Simulation summary

DFT (PBEsol) gives the point defect Ge<sub>As</sub> in Ba<sub>2</sub>ScAsO<sub>6</sub> in Fm-3m, no. 225 (1 in 4) a calculated width of the largest electronic gap close to E<sub>F</sub> of 2.900 eV and a calculated energy gap between occupied and unoccupied states of 0.000 eV.

LMBJ predicts that Sn substituting for P (site 2 of 2) in Al7P4As3 in C2 (1 in 8) has a calculated width of the largest electronic gap close to E<sub>F</sub> of 1.084 eV and a calculated energy gap between occupied and unoccupied states of 0.057 eV.

DFT (r2SCAN) predicts that the point defect S<sub>Se</sub> in SrSeO<sub>3</sub> in Pnma, no. 62 (1 in 8) has a calculated width of the largest electronic gap close to E<sub>F</sub> of 4.078 eV and a calculated energy gap between occupied and unoccupied states of 4.078 eV.

r2SCAN+D3(BJ)-ATM predicts that Cu<sub>3</sub>PSe<sub>4</sub> in I-42m, no. 121 has a calculated width of the largest electronic gap close to E<sub>F</sub> of 0.307 eV and a calculated energy gap between occupied and unoccupied states of 0.307 eV. In experiments on Cu3PSe4 (Pmn21), the band gap is 1.35 eV (optical band gap).